Benchmark for GdNi4Si (Cmmm)

Net moment
- calculated, PBEsol: 1.179 μB/atom
- calculated, r2SCAN: 1.183 μB/atom
- calculated, PBEsol+SOC: 1.171 μB/atom
- calculated, HSE06: 1.062 μB/atom
- measured: 1.2 μB (saturation moment per atom, powder, 5 K, magnetisation in 50 kOe)